DFT results

According to PBE+U, Li₃Ga₃VO₈ in C2/m has a V/N of 9.9 Å^3/atom.

At the DFT-PBE level, a 2D slab of Sn₂VSe₆ (+1.5% biaxial strain in its plane) shows a work function φ of 5.69 eV.

According to MACE-MPA-0+D3(BJ) (machine-learned potential), AgCuCl2 in P3m1 (+1.2% biaxial strain in the (0001) plane) has a strain-induced change in total energy of 0.513 meV atom⁻¹ and a mean in-plane stress σ∥ (positive = tensile) of 0.317 GPa.

According to DFT-PBEsol, CsScSeTe in Fmmm has an orientationally averaged effective hole mass (harmonic average) of 1.250 m_e.

At the DFT-PBEsol level, GeTi₃O₈ in R3m (+2.4% biaxial strain in the (0001) plane) shows an average electron effective mass of 1.32 m_e.

At the DFT-PBE level, AuCuCd₂Pb₂ in F222 (-3% uniaxial strain along [001]) shows a V/N of 22.9 Å^3/atom.

According to revTPSS, Li2ZrTeO6 in R3 has an enthalpy of formation of -2.15 eV/atom.

According to PET-OMat-S (machine-learned potential), Co₂PtNi₉ in P4/mmm has an enthalpy of formation of -0.01 eV/atom.

At the SevenNet-l3i5 (machine-learned potential) level, Li₆AsO₅Cl in F4̄3m (+2.25% biaxial strain in the (001) plane) shows a strain-induced change in total energy of 3.342 meV atom⁻¹ and a mean in-plane stress σ∥ (positive = tensile) of 1.966 GPa.

At the DFT-r2SCAN level, BaCaTi₂O₆ in P4/mmm shows a computed lowest direct bandgap of 2.514 eV.

At the DFT-r2SCAN level, NbP in I41md (-0.8% uniaxial strain along [110]) shows a lattice parameter a of 3.323 Å, a cell parameter along the c axis of 11.49 Å, a calculated density of 6.486 g/cm3, an average distance from each atom to its closest neighbor of 2.528 Å, a shortest center-to-vertex distance in the Nb coordination polyhedron of 2.528 Å and a longest Nb–neighbour distance in the first coordination sphere of 2.546 Å. Experiment gives unstrained NbP (non-centrosymmetric tetragonal, I41md) a = 3.335, c = 11.379 Å (300 K, powder XRD). Experiment gives unstrained NbP (tetragonal, I41md) a density of 6.5 g/cm³ (298 K).

According to optB88-vdW, VSnS₄ in P3̄m1 (+1% uniaxial strain along [1-100], other dimensions held) has a net magnetization of 0.17 μB/atom.

At the GW (G0W0@PBE) level, SrZrO₃ in P4mm shows a computed energy gap of 4.96 eV.

According to DFT-PBE, SnSb₂S₂Te₂ in I4̄m2 has an enthalpy of formation of -0.04 eV/atom.

At the PBE+U level, Sr₂CoReO₆ in I4/m shows a lattice parameter a of 5.631 Å and a cell parameter along the c axis of 7.998 Å. In experiments on it, a = 5.563, c = 7.952 Å (diffraction).

According to DFT (LDA), ordered Ga₀.₅Al₀.₅Sb in F4̄3m has a V/N of 28.3 Å^3/atom.